Calculations on Fe3Pb2 (space group R-3m) (on the lattice of Fe3Sn2) with PBEsol yield a magnetization M of 1.24 μ_B/atom.
Calculations on Cd7Se3Te4 (space group R3m) with PBEsol (remark: doubtful: the gap is so narrow that the bands may be crossed or inverted) yield a theoretical Eg (direct) of 0.128 eV.
Calculations on rhombohedral Al10TiTa (space group R-3) (-1.5% biaxial strain in the (11-20) plane) with LDA yield an electronic density of states near the Fermi level (within about 0.4 eV) of 0.447 states/eV per atom.
With r2SCAN, we obtain for monoclinic Ni2PtTiSi4 (space group Pm) (-1% uniaxial strain along [001]) a cell volume per atom of 13.7 Å³ per atom.
Calculations on tetragonal Zn3Mg2S4Se (space group I-4m2) with TASK yield a hole conductivity effective mass (directional harmonic mean) of 0.642 m0.
With HSE06, we obtain for trigonal Ga2Ag2ScSr (space group P-3m1) (+2.25% uniaxial strain along [0001], other dimensions held) a theoretical bandgap energy of 0.00 eV.
Calculations on triclinic C8H6BrN3O2 (space group P-1) with r2SCAN+D3(BJ) yield a theoretical bandgap energy of 3.03 eV.
Measurements on C28H16N2 (C2/c) at ambient pressure find a volume of 10.38 Å³/atom (190 K, diffraction). With PET-MAD-S 1.6+D3(BJ) (machine-learned potential), we obtain for C28H16N2 (space group C2/c) (at 6 GPa) a cell volume per atom of 8.0 Å³ per atom.
Calculations on Ir3RuO8 (space group Immm) with r2SCAN yield a distance from Ru to its farthest first-shell neighbor of 1.986 angstrom.
With PBEsol, we obtain for triclinic SnPb3S4 (space group P-1) (C2/m order with 42% unlike pairs) a cell volume per atom of 25.1 Å³ per atom.
When AgAlS2 (I-42d) is measured, the band gap is 3.13 eV (chalcopyrite). Calculations on chalcopyrite AgAlS2 (space group I-42d) with GW (G₀W₀@PBEsol) yield a theoretical bandgap energy of 3.01 eV.
Experiment gives NbO2 (I41/a) a band gap of 0.88 eV. Calculations on α-NbO2 with HSE06 yield a theoretical bandgap energy of 1.47 eV.
When unstrained ZrS3 (P21/m) is measured, the hole mass is 0.87 m_e (along b, nano-ARPES). With GFN1-xTB (tight binding), we obtain for orthorhombic ZrS3 (space group Cmcm) (+1% uniaxial strain along [001]) (remark: doubtful: it relaxed to a cell whose proportions differ from the given one's by over 8%) a hole conductivity effective mass (directional harmonic mean) of 2.076 m0, a strain energy of 0.539 meV per atom and a uniaxial stress σ (positive in tension) of 0.898 GPa.
As measured, unstrained TaS2 (P63/mmc) has a volume of 19.18 Å³/atom (diffraction). Calculations on 2H-TaS2 (space group P63/mmc) (+2.4% uniaxial strain along [1-100]) with vdW-DF3-opt2 yield a cell volume per atom of 19.2 Å³ per atom.
With HSE06+BSE, we obtain for monoclinic Zr3Sr2O8 (space group C2/m) a binding energy of the first direct exciton of 0.933 eV, an energy of the first bright exciton of 4.863 eV and a real part of the complex refractive index at 589 nm with excitonic effects of 2.034.
Calculations on W3MoO12 (space group Pmmm) with PBEsol yield a lowest zone-centre optic mode frequency (negative when imaginary) of -381.9 cm^-1.
Calculations on hexagonal SnAl4C2Se (space group P-6m2) (on the lattice of Sc4SnC2Se) with HSE06 yield an electronic density of states near the Fermi level (within about 0.2 eV) of 0.186 states/eV per atom.
Calculations on tetragonal Pt5Co4 (space group I4/mmm) with rVV10 yield an electronic density of states near the Fermi level (within about 0.2 eV) of 0.997 states/eV per atom, a spin polarization near EF of -39.19 % and a maximum site-projected spin moment of 1.786 Bohr magnetons.
Calculations on orthorhombic Ga4InAlCu2La2 (space group Pmm2) (-1.5% biaxial strain in the (100) plane) with MACE-MPA-0 (machine-learned potential) yield a strain energy of 4.115 meV per atom and an average in-plane stress (tensile positive) of -2.226 GPa.
Calculations on orthorhombic Pd2BaO3 (space group Cmmm) (on the lattice of BaCu2O3) with PBEsol yield an average distance from each atom to its closest neighbor of 2.065 angstrom and a Pd-site bond length averaged over the 4 nearest neighbours of 1.964 angstrom.
With PET-OMAD-S (machine-learned potential), we obtain for Pt3O8 (space group R-3) (+2% biaxial strain in the (0001) plane) a strain energy of 7.110 meV per atom and an average in-plane stress (tensile positive) of 5.011 GPa.
Calculations on rhombohedral VMn3Ag3S8 (space group R-3m) (-0.75% biaxial strain in the (0001) plane) with HSE06 yield a theoretical bandgap energy of 0.00 eV.
Calculations on GeSi5 (space group P3m1) (+1.2% uniaxial strain along [11-20]) with GFN1-xTB (tight binding) yield a cell volume per atom of 22.5 Å³ per atom.
With MACE-MPA-0 (machine-learned potential), we obtain for cubic Cu4AuY (space group F-43m) a modulus of rigidity (Hill average) of 44.04 GPa, a VRH Young's modulus of 116.4 GPa, a C11 of 159.3 GPa, a C12 of 83.58 GPa, a C44 of 48.71 GPa and a Poisson's ratio (Voigt–Reuss–Hill average) of 0.322.